Formula; Symmetry; System; Method; Remark; Volume per atom [A^3/atom]; experiment
Sc3RhGa2; P4/mmm; -; PET-OMat-S (machine-learned potential); doubtful: it relaxed to a cell whose proportions differ from the given one's by over 8%; 18; -
Sn3Ge8Pb; P3m1; -1.5% equibiaxial strain in (11-20); GFN1-xTB (tight binding); -; 27; -
Rh2PtGa; P4/mmm; -; PET-OMat-S (machine-learned potential); -; 15; -
Zr3Pd4Sb4; I-42m; -; PET-OMAD-S (machine-learned potential); -; 22; -
ScAuO2; R-3m; -; r2SCAN; -; 14; -
Zr4PtCu; I422; -; EAM (force field); -; 20; -
Sr2CuN2; I4/mmm; -; PET-MAD-S 1.6 (machine-learned potential); -; 18; -
Ta2Nb; P4/nmm; -; HSE06; -; 18; -
CsLuTeSe; R3m; -; r2SCAN; -; 35; -
ordered Cd0.5Hg0.5Te; R3m; -; PET-OMAD-S (machine-learned potential); -; 34; -
zirconium(IV) nitride; C2/m; -; r2SCAN-L; -; 14; Zr3N4 (I-43d): volume 10.94 Å³/atom (diffraction)
MgScIrCu; F-43m; -; r2SCAN; -; 16; -
Hf2ZrGa3Al6; Fmmm; at 4 GPa; PET-OMat-S (machine-learned potential); -; 17; -
Sn2SiC3; Imm2; -; PBEsol; -; 14; -
Ga3NO3; R-3m; -; PBEsol; -; 10; -
Rb2Zn2OSe2; C2/m; -1% axial strain in the [100] direction; r2SCAN; -; 24; -
CsKSe; P4/nmm; -; MS-B86bl; -; 43; -
ordered Sn0.6Ge0.4; Imm2; -; HSE06; -; 30; -
BaY2ZnSe5; I4/mcm; -; r2SCAN; -; 25; -
HfMo2SiC4; P3m1; -; HSE06; -; 13; -
Ti5Pt3; Cmmm; -; r2SCAN+SOC; -; 16; -
MgHfPd2; Fm-3m; -; PBEsol; -; 17; -
Mg2ZnO3; Cc; -2.4% equibiaxial strain in (001); r2SCAN; -; 11; -
MgGa2TeSe3; P1; -; MS1; -; 28; -